DFT results

Task: estimate the optPBE-vdW result for Ti₂CoNiSi₄ (Pm).
Answer: D(E) averaged from about 0.2 eV below to about 0.2 eV above E_F 0.427 states/eV per atom

Task: estimate the hybrid DFT (HSE06) result for Fe3Ge (Pm-3m) (+2% uniaxial strain along [001]).
Answer: D(E) averaged from about 0.2 eV below to about 0.2 eV above E_F 0.233 states/eV per atom, spin polarisation in the vicinity of the Fermi level -2.53 % and largest atomic spin magnetic moment 2.847 Bohr magnetons
When unstrained Fe3Ge (Pm-3m) is measured, the ordered moment is 2.2 μB (for Fe, magnetization and Mossbauer spectroscopy).

Task: estimate the PBEsol+SOC result for Cr₂FeGaN (P4/mmm).
Answer: D(E) averaged from about 0.2 eV below to about 0.2 eV above E_F 0.826 states/eV per atom, largest atomic spin magnetic moment 1.257 Bohr magnetons and maximum absolute m_orb over all atomic sites 0.061 Bohr magnetons

Task: estimate the DFT (r2SCAN) result for inverse Heusler Mn2CoGe (F-43m) (remark: doubtful: the run may have ended in a false, metastable or unconverged electronic or spin state).
Answer: D(E) averaged from about 0.2 eV below to about 0.2 eV above E_F 0.451 states/eV per atom, Fermi velocity averaged over the Fermi surface 4.241 10⁵ m/s, spin polarisation in the vicinity of the Fermi level -18.34 %, largest atomic spin magnetic moment 3.845 Bohr magnetons and element-resolved orbital moment for the most magnetic element 0.011 Bohr magnetons

Task: estimate the HISS result for Mn₂In₃ (P4/m) (on the lattice of Ti2In3).
Answer: D(E) averaged from about 0.2 eV below to about 0.2 eV above E_F 0.303 states/eV per atom, spin polarisation in the vicinity of the Fermi level -14.65 % and largest atomic spin magnetic moment 4.476 Bohr magnetons

Q: What does HISS give for ZrTaNb6 (Amm2) (+1.2% shear strain between [001] and [010])?
A: The D(E) averaged from about 0.2 eV below to about 0.2 eV above E_F is 0.988 states/eV per atom, the strain energy is 0.211 meV per atom and the shear stress component is 0.370 GPa.

Q: What does r2SCAN+rVV10 give for Au₆Cu₂Zn (Fmmm)?
A: The D(E) averaged from about 0.2 eV below to about 0.2 eV above E_F is 0.293 states/eV per atom.

Q: What does DFT (PBEsol) give for Ru3IrNiAl5 (P4mm)?
A: The D(E) averaged from about 0.2 eV below to about 0.2 eV above E_F is 0.512 states/eV per atom, the polycrystalline shear modulus in the Voigt-Reuss-Hill approximation is 115.8 GPa, the aggregate Young's modulus Y (VRH) is 294.4 GPa, the C11 is 338.0 GPa, the C12 is 157.2 GPa and the C13 is 144.1 GPa.

Task: estimate the hybrid DFT (HSE06) result for Ba₂PtNi₃ (R3̄m).
Answer: D(E) averaged from about 0.2 eV below to about 0.2 eV above E_F 0.123 states/eV per atom, polycrystalline shear modulus in the Voigt-Reuss-Hill approximation 26.08 GPa, aggregate Young's modulus Y (VRH) 70.72 GPa, C11 118.4 GPa, C12 59.46 GPa and C13 63.14 GPa

Q: What does DFT (r2SCAN) give for Sc₅Mn₄Pd (P4/mmm)?
A: The D(E) averaged from about 0.2 eV below to about 0.2 eV above E_F is 1.055 states/eV per atom, the spin polarisation in the vicinity of the Fermi level is -36.95 % and the largest atomic spin magnetic moment is 3.879 Bohr magnetons.

Task: estimate the hybrid DFT (HSE06) result for Cd3SbBr3 (Pm-3m) (-2.4% biaxial strain in the (111) plane).
Answer: D(E) averaged from about 0.2 eV below to about 0.2 eV above E_F 0.080 states/eV per atom

Q: What does r2SCAN+SOC give for LaIrPd (Imma) (+3% biaxial strain in the (001) plane)?
A: The D(E) averaged from about 0.2 eV below to about 0.2 eV above E_F is 0.595 states/eV per atom.